Calculated properties

According to r²SCAN+D3(BJ), GaSb3S3Te3 (space group Pm) (uniaxial strain ∥ [010]: -0.5%) has an a-axis lattice constant of 6.975 Å, a lattice parameter b of 3.918 Å, a lattice constant c of 10.31 Å, a calculated density of 5.532 g/cm³, a mean distance to the closest neighbouring atom of 2.686 Å and a distance from tellurium to the closest atom in its first coordination shell of 2.674 Å. According to PET-MAD-S 1.6 (machine-learned potential), RbKNaP (space group P63mc) has a mean atomic volume of 32.5 Å³ per atom. At the MS0 level, V4WRu (space group P4/mmm) shows an electronic DOS in a window of about ±0.2 eV centered on the Fermi energy of 0.578 states/eV per atom. According to DFT (PBEsol), BaSr2Ti3O9 (space group P4/mmm) has an a-axis lattice constant of 3.922 Å, a lattice constant c of 11.76 Å, a calculated density of 5.508 g/cm³, a mean distance to the closest neighbouring atom of 2.114 Å, a distance from barium to the closest atom in its first coordination shell of 2.773 Å and a longest Ba bond length in the first coordination shell of 2.822 Å. According to SCAN, InGaAl2N3P (space group Imm2) (remark: doubtful: it includes the strain energy of another functional's geometry) has an energy difference ΔE with respect to the Cm ordered configuration of 4.955 meV per atom. At the DFT (PBEsol) level, MgFeIr2 (space group Fm-3m) shows an elastic constant C12 of 171.2 GPa, an elastic constant C44 of 134.3 GPa, a largest on-site spin moment of 3.089 μ_B, a Voigt-Reuss-Hill Poisson ratio ν_VRH of 0.297, a polycrystalline longitudinal sound velocity of 4.989 km s⁻¹ and a polycrystalline transverse sound velocity of 2.680 km s⁻¹. At the DFT (r2SCAN) level, In2PAs (space group P-6m2) shows a mean atomic volume of 22.2 Å³ per atom. At the PET-OMAD-S (machine-learned potential) level, Mg3In2Si3 (space group Immm) shows a mean atomic volume of 19.4 Å³ per atom. At the rev-vdW-DF2 level, NbPt3Se6Te2 (space group P3m1) shows an electronic DOS in a window of about ±0.4 eV centered on the Fermi energy of 0.463 states/eV per atom. According to PBEsol+DMFT, Mo2IrGe2 (space group P4/mbm) has a maximum dynamically screened moment of a d shell in the paramagnetic state of 0.270 μ_B, a maximum short-time (τ = 0) d-shell moment of 1.810 μ_B and a quasiparticle mass enhancement of 1.205. According to hybrid DFT (HSE06), Na2BaPb2Te4 (space group C2/m) has a theoretical band gap Eg of 1.14 eV. According to DFT (PBEsol), VAu2 (space group Cmcm) has a mean atomic volume of 16.2 Å³ per atom. As measured, it has a volume of 15.93 Å³/atom (diffraction). According to rev-vdW-DF2, TiS2 (space group Pa-3) has a ΔEf of -1.18 eV per atom. In the lab, TiS2 (P-3m1) shows a formation enthalpy of -407.1 kJ/mol (298 K). According to DFT-LDA, CuIn2BiSe2 (space group I-4m2) (remark: without LO-TO splitting) has a highest phonon wavenumber at q = 0 (without LO–TO splitting) of 200 cm^-1. According to DFT-LDA, Cs2Hg2Br2I3Cl (space group Pm) has a theoretical band gap Eg of 2.26 eV. At the optB88-vdW level, Zr4FeCu3 (space group P4/mmm) shows a magnetic moment of 0.00 μB/atom. According to DFT-LDA, BaPb2Te3 (space group P-3m1) has a me* of 0.17 m_0. At the DFT (PBEsol) level, V12Sn2SiGe (space group Fm-3) shows a mean atomic volume of 13.9 Å³ per atom. At the SevenNet-l3i5 (machine-learned potential) level, Cr4TiSe8 (space group P-3m1) (remark: without LO-TO splitting) shows a highest phonon wavenumber at q = 0 (without LO–TO splitting) of 295 cm^-1. According to r²SCAN+D4, C4H10N2S4 (space group P21/c) (+1.5% [010]/[001] shear strain) has a me* of 1.32 m_0. According to hybrid DFT (HSE06), CuS (space group P3m1) has a theoretical band gap Eg of 0.00 eV. According to MACE-MPA-0 (machine-learned potential), LiZrPdIn (space group P-43m) (remark: without LO-TO splitting) has a highest phonon wavenumber at q = 0 (without LO–TO splitting) of 411 cm^-1. According to DFT (r2SCAN), Zn2Hg2SSe3 (space group P-421m) has a theoretical smallest valence-to-conduction band gap at the same k-point of 0.395 eV. According to DFT-LDA, TiMo3V2N6 (space group P3m1) has an electronic DOS in a window of about ±0.4 eV centered on the Fermi energy of 0.468 states/eV per atom. At the DFT (r2SCAN) level, Sn3CdS4 (space group Pm-3m) shows an a-axis lattice constant of 5.722 Å, a calculated density of 5.291 g/cm³, a mean distance to the closest neighbouring atom of 2.861 Å, a distance from tin to the closest atom in its first coordination shell of 2.861 Å and a longest Sn bond length in the first coordination shell of 2.861 Å. At the DFT-LDA level, Ga4NAs2Sb (space group R3m) shows an electronic DOS in a window of about ±0.2 eV centered on the Fermi energy of 0.091 states/eV per atom. According to DFT (PBEsol), RbHgTlCl6 (space group P312) has a total (electronic + ionic) dielectric constant of 9.2. At the hybrid DFT (HSE06) level, VW7 (space group P4/mmm) shows a bulk modulus of 316 GPa. According to LC-ωPBE, ordered GaTe0.25S0.75 (space group Pm) (+1.12% [100]/[010] shear strain) has a theoretical band gap Eg of 6.63 eV. At the DFT (r2SCAN) level, Ti3NbC2N2 (space group R-3m) (at a pressure of 3 GPa) shows an electronic DOS in a window of about ±0.2 eV centered on the Fermi energy of 0.361 states/eV per atom. According to DFT (r2SCAN), Al4Zr2C5 (space group R-3m) (+1.5% uniaxial strain along [1-100]) has a mean transverse strain ε_trans of -0.309 %. At the G0W0+BSE level, C6Br4O6Ru2 (space group C2/m) (at 2 GPa) shows an exciton binding energy (lowest direct state) of 1.375 eV, an energy of the lowest optically active exciton of 4.014 eV and a refractive index n at 589 nm with electron-hole interaction of 1.934.